Benchmark for C13H10N4O5 (C2)

### Volume
| source | value | notes |
|---|---|---|
| MACE-MPA-0+D3(BJ) (machine-learned potential) | 10.2 Å³/atom | calculated |
| r2SCAN+D3(BJ)-ATM | 9.615 Å³/atom | calculated |
| r2SCAN+D4 | 9.579 Å³/atom | calculated |
| SevenNet-l3i5+D3(BJ) (machine-learned potential) | 9.584 Å³/atom | calculated |
| rVV10 | 9.603 Å³/atom | calculated |
| HSE06+D3 | 9.83 Å³/atom | calculated |
| r2SCAN+D3(BJ) | 9.517 Å³/atom | calculated |
| PET-MAD-S 1.6+D3(BJ) (machine-learned potential) | 9.635 Å³/atom | calculated |
| experiment | 9.89 Å³/atom | 120 K, diffraction |